cubic Y2O3: theory against experiment

Transverse speed of sound. Calculations give 3.62 km/s with r2SCAN+D3, 3.55 km/s with revPBE, 3.63 km/s with vdW-DF-cx, 3.66 km/s with SCAN, 3.55 km/s with DFT (PBEsol), 3.556 km/s with DFT (PBE), 3.54 km/s with revTPSS, 3.6 km/s with BLYP, 3.52 km/s with BEEF-vdW, 3.53 km/s with PBE+D3, 3.63 km/s with r2SCAN+D4, 3.58 km/s with DFT-LDA, 3.63 km/s with r2SCAN meta-GGA and 3.62 km/s with r2SCAN+D3(BJ). Experiment gives 3.67 km/s (polycrystal, 99.99% dense, ultrasonic pulse-echo) and 3.609 km/s (cubic, polycrystal, 298 K, resonance).

Shear modulus. Calculations give 61.2 GPa with revPBE, 62.6 GPa with DFT (PBE), 62.65 GPa with MACE-MPA-0 (machine-learned potential), 69.6 GPa with HSEsol, 68.1 GPa with PBE0, 67.4 GPa with B3LYP, 70.1 GPa with r2SCAN0, 64.9 GPa with rev-vdW-DF2, 66 GPa with r2SCAN meta-GGA, 62.5 GPa with BLYP, 62.8 GPa with PBE+D3, 64.5 GPa with DFT (PBEsol), 67.1 GPa with DFT-LDA and 68.2 GPa with HSE06 hybrid DFT. In the lab it is 67 GPa and 69.6 GPa (ceramic, 298 K, extrapolated to zero porosity).

Band gap. Calculations give 3.91 eV with vdW-DF2, 4.19 eV with DFT (PBE), 6.40 eV with PBE0, 6.21 eV with GW (G₀W₀@r2SCAN), 6.72 eV with mTASK, on the r2SCAN structure, 6.42 eV with HISS, on the r2SCAN structure, 4.00 eV with DFT-LDA, 4.67 eV with r2SCAN meta-GGA, 6.85 eV with PBEsol-1/2, on the r2SCAN structure, 5.65 eV with HSE06 with spin-orbit coupling, on the r2SCAN structure, 5.96 eV with mBJ, 4.11 eV with DFT (PBEsol), 4.15 eV with optB86b-vdW and 4.06 eV with r2SCAN's gap plus its shift to 300 K, by PBEsol's harmonic phonons, and in part a learned potential's expansion of a structure that it relaxed and DFT didn't, on the r2SCAN structure. Measurements give 5.6 eV (approximate value), 5.5 eV (bixbyite) and 5.8 eV.

Debye temperature. Calculations give 490 K with DFT-LDA, 466 K with vdW-DF2, 479.1 K with MACE-MPA-0 (machine-learned potential), 478 K with DFT (PBE), 490.7 K with r2SCAN+D3(BJ), 482 K with DFT (PBEsol), 471 K with BEEF-vdW, 472 K with revPBE+D3, 489 K with r2SCAN+rVV10, 496 K with B3LYP, 473 K with revPBE, 497 K with PBE0, 490 K with r2SCAN meta-GGA and 497 K with HSE06 hybrid DFT. In the lab it is 451 K.

Highest zone-center phonon (calculated without LO-TO splitting). Calculations give 599 cm⁻¹ with r2SCANh, 567.1 cm⁻¹ with SevenNet-l3i5 (machine-learned potential), 583.5 cm⁻¹ with DFT (PBEsol), 595.5 cm⁻¹ with HSE06 hybrid DFT, 606.2 cm⁻¹ with LC-ωPBE+SOC and 591.6 cm⁻¹ with r2SCAN meta-GGA. Experiment gives 592 cm⁻¹ (powder, Raman).

Lattice thermal conductivity at 300 K. Calculations give 3.5 W/(m K) with Slack's formula on r2SCAN's elastic constants, 13.2 W/(m K) with Boltzmann equation in r2SCAN, 13 W/(m K) with r2SCAN meta-GGA, 12.58 W/(m K) with Boltzmann equation in PBEsol, 12.9 W/(m K) with Boltzmann equation in the hybrid HSE06 and 12.93 W/(m K) with Boltzmann equation in the hybrid HSE06, by the Boltzmann equation in HSE06. Experiment gives 13.4 W/(m K) (thermal conductivity, single crystal, undoped).

Volume. Calculations give 15.31 Å³/atom with BEEF-vdW, 14.89 Å³/atom with optB86b-vdW, 15.14 Å³/atom with DFT (PBE), 14.93 Å³/atom with r2SCAN meta-GGA, 14.84 Å³/atom with HSE06 hybrid DFT, 14.87 Å³/atom with PBE+D3, 15.07 Å³/atom with r2SCAN, at 300 K with vibrations, 15.4 Å³/atom with revPBE, 15.29 Å³/atom with rVV10, 14.76 Å³/atom with r2SCAN0, 14.84 Å³/atom with PBE0, 14.87 Å³/atom with SCAN, 15.5 Å³/atom with RPBE and 14.29 Å³/atom with DFT-LDA. In the lab it is 14.87 Å³/atom (diffraction) and 14.90 Å³/atom (295 K, diffraction).

Bulk modulus. Calculations give 156 GPa with r2SCAN0, 160 GPa with DFT-LDA, 149 GPa with HSE06 hybrid DFT, 141 GPa with revTPSS, 151.7 GPa with r2SCAN+D3(BJ), 152 GPa with r2SCAN+D3, 149 GPa with r2SCAN meta-GGA, 138 GPa with DFT (PBE), 149 GPa with DFT (PBEsol), 152 GPa with r2SCANh, 152 GPa with r2SCAN+U+rVV10, 149 GPa with PBE0, 145 GPa with LAK and 144 GPa with PBEsol, Reuss's bound at 300 K, on the crystal relaxed again in that. Experiment gives 146 GPa (powder, equation of state) and 145 GPa.

Electronic dielectric constant. Calculations give 3.54 with HSE06 hybrid DFT, 3.75 with r2SCAN meta-GGA, 3.59 with r2SCANh and 3.56 with r2SCAN shifted to the HSE06 gap. In the lab it is 3.64.

Young's modulus. Calculations give 173 GPa with r2SCAN+U, 177 GPa with HSE06 hybrid DFT, 161 GPa with revPBE+D3, 177 GPa with DFT-LDA, 173.6 GPa with r2SCAN+D3(BJ), 177 GPa with PBE0, 169 GPa with DFT (PBEsol), 182 GPa with HSEsol, 174 GPa with r2SCAN+D3, 174 GPa with r2SCAN+D4, 173 GPa with r2SCAN+rVV10, 163 GPa with DFT (PBE), 176 GPa with SCAN and 173 GPa with r2SCAN meta-GGA. Experiment gives 171.5 GPa, 172 GPa (ceramic, 298 K) and 165 GPa (cubic, ceramic).